Calculated properties

Task: estimate the GAM result for Li3VO4 (I-42m).
Answer: formation energy -2.1 eV per atom

Q: What does r2SCAN+D3(BJ)-ATM give for Li2SrSnTe3Se (Cm) (remark: doubtful)?
A: The mean electronic relative permittivity is 6.388 and the long-wavelength refractive index (mean over directions) is 2.527.

Task: estimate the DFT-r2SCAN result for Nb4Rh4Bi3Sb (P-43m).
Answer: spin polarisation near the Fermi level 70.41 %

Q: What does DFT-PBEsol give for Rh4SbAs3Se4 (R3)?
A: The mean electron effective mass is 0.43 electron masses.

Task: estimate the DFT-r2SCAN result for Li2HgTe2 (I4/mmm).
Answer: volume 30 Å³ per atom

Task: estimate the GFN1-xTB (tight binding) result for zinc-blende indium(III) phosphide (+2% biaxial strain in the (110) plane) (remark: without LO-TO splitting).
Answer: highest zone-center phonon frequency 323 cm⁻¹
In the lab, unstrained InP (zinc blende, F-43m) shows a highest zone-centre phonon of 305 cm⁻¹ (single crystal, 300 K, Raman scattering).

Q: What does DFT-r2SCAN give for Mg2Ge2PN3 (C2)?
A: The density is 4.025 g/cm³, the mean distance to the nearest neighbour is 1.983 Å, the lattice constant a is 9.933 Å, the lattice constant b is 4.973 Å, the lattice constant c is 5.053 Å and the β of the conventional cell is 118.1 °.

Q: What does DFT-r2SCAN give for Nb4ZnSnC2 (P-6m2)?
A: The density of states within about 0.2 eV of the Fermi level is 0.497 states/eV per atom.